DFT results

When YCrGa5 (P4/mmm) (FM spin arrangement) is calculated with rMS-RPBEl, the mean atomic volume is 18.6 Å3/atom.
When Ca2Ir4ZnSn3 (P-4m2) is calculated with r2SCAN, the density of states N(E) averaged over approximately EF ± 0.2 eV is 0.386 states/eV per atom, the shear modulus (VRH average) is 28.23 GPa, the Hill Young's modulus EH is 78.61 GPa, the C11 is 152.5 GPa, the C12 is 83.89 GPa and the C13 is 119.4 GPa.
When VPt3Se4Te4 (P3m1) (NSP calculation) is calculated with HSE06+D3(BJ), the calculated Eg is 0.00 eV.
In the lab, BiFeO3 (perovskite, R3c) at ambient pressure shows an ordered moment of 3.7 μB (for Fe, neutron diffraction). When beta-BiFeO3 (Pnma) (at 4 GPa) is calculated with HSE06 (remark: not the ground state), the maximum site-projected spin moment is 4.238 Bohr magnetons.
When CaCoS2O8 (C2/m) is calculated with r2SCAN, the calculated Eg is 1.78 eV.
When CdAlPS (R3m) is calculated with PBEsol, the bulk modulus B is 74 GPa.
When Cr3Ge5Se2Te6 (Cm) is calculated with r2SCAN (remark: doubtful: it includes the strain energy of another functional's geometry), the E_f is -0.15 eV atom⁻¹.
In experiments on KCdCO3F (P-6m2) at ambient pressure, the optical gap is 5.11 eV (powder, diffuse reflectance). We ran GLLB-SC on KCdCO3F (P-6m2) (at 3 GPa) and found that its calculated Eg (direct) is 4.729 eV.
When C10H8N2S (P-1) is calculated with rVV10, the effective mass of electrons is 2.57 m₀.
When ordered Hf0.8Zr0.2Mn (P4/mmm) (FM spin arrangement) is calculated with PBEsol, the mean atomic volume is 15.3 Å3/atom.
When Zr3IrCoNiAl3 (P-62c) is calculated with PBEsol, the density of states N(E) averaged over approximately EF ± 0.4 eV is 0.543 states/eV per atom and the ΔE vs. P-6 order is 4.506 meV atom⁻¹.
We ran rev-vdW-DF2 on ZrAs2O6F2 (P-3m1) (-1.2% uniaxial strain along [0001]) and found that its mean atomic volume is 14.9 Å3/atom.
We ran HSE06 on Cr6SnSi (R-3) and found that its calculated Eg is 0.00 eV.
We ran r2SCAN on LiB3S5 (P1) and found that its calculated Eg (direct) is 2.881 eV.
We ran MACE-MPA-0 (machine-learned potential) on TaHf2Cr4Mo (Pmmm) (with the lattice vectors of TaNb2Cr4Mo) and found that its bulk modulus B is 204 GPa.
When Rb2Sc2Bi2S (I4/mmm) is calculated with OFR2, the density of states N(E) averaged over approximately EF ± 0.2 eV is 0.214 states/eV per atom.
When Co2NiPtAl4 (Pmm2) is calculated with WC, the density of states N(E) averaged over approximately EF ± 0.2 eV is 0.519 states/eV per atom, the spin polarisation near the Fermi level is 3.29 % and the maximum site-projected spin moment is 0.519 Bohr magnetons.
We ran PET-OMat-S (machine-learned potential) on Ti3Ru5 (P4/mmm) and found that its shear modulus (VRH average) is 89.76 GPa, its Hill Young's modulus EH is 236.3 GPa, its C11 is 346.3 GPa, its C12 is 148.2 GPa, its C13 is 151.8 GPa and its C33 is 331.9 GPa.
We ran r2SCAN on LuAuTe2 (R-3m) and found that its density of states N(E) averaged over approximately EF ± 0.2 eV is 0.052 states/eV per atom.
When Si2H2Cl4 (P2_1/c) (under 1 GPa) is calculated with rVV10, the lowest q = 0 optical phonon frequency ν_opt (minus sign if imaginary) is 43.76 cm⁻¹.
When Co4Pd4Pt5 (I4/m) is calculated with EAM (force field), the mean atomic volume is 13.7 Å3/atom.
We ran r²SCAN+D3(BJ) on C6Cl2N2S4 (P2_1/c) (under 8 GPa) (remark: without LO-TO splitting) and found that its maximum zone-center phonon frequency (no LO-TO splitting) is 1597 cm⁻¹.
When SnSb3 (R-3m) (+1% axial strain in the [11-20] direction) is calculated with SevenNet-l3i5 (machine-learned potential), the mean atomic volume is 31.8 Å3/atom.
When BaZnGa2 (Cmcm) is calculated with LDA, the density of states N(E) averaged over approximately EF ± 0.2 eV is 0.361 states/eV per atom.
When Ge3Se2S (Amm2) ((001) plane strained biaxially by -0.8%) is calculated with HSE06, the calculated Eg is 0.00 eV.
When Cs2Pt4SeS5 (Cm) is calculated with evGW0@r²SCAN, the calculated Eg (direct) is 2.317 eV.
We ran r2SCAN on Cu2SnSe2Te (Imm2) (with the lattice vectors of Cu2SnS2Te) and found that its nearest-neighbor distance averaged over all atoms is 2.393 angstrom and its mean distance d_avg of the 4 nearest atoms from the Se site is 2.380 angstrom.
We ran r2SCAN on Sr2MgHgAs4 (I-4m2) and found that its mean atomic volume is 24.8 Å3/atom.
We ran HSE06 on C4H7BrINTe2 (Cc) and found that its calculated Eg (direct) is 2.782 eV and its direction-averaged hole mass mh (harmonic mean) is 2.323 m₀.
When ordered Cd0.5Zn0.5Te (R3m) (-3% biaxial strain parallel to (0001), zero out-of-plane strain) is calculated with optB88-vdW, the calculated Eg (direct) is 0.702 eV.
We ran HSE06 on NiC2O4 (P21/c) and found that its calculated Eg (direct) is 4.598 eV and its maximum site-projected spin moment is 1.745 Bohr magnetons.
We ran HSE06 on In3Ag2Co2Sb3 (P3m1) (under 2 GPa) and found that its mean atomic volume is 20.7 Å3/atom.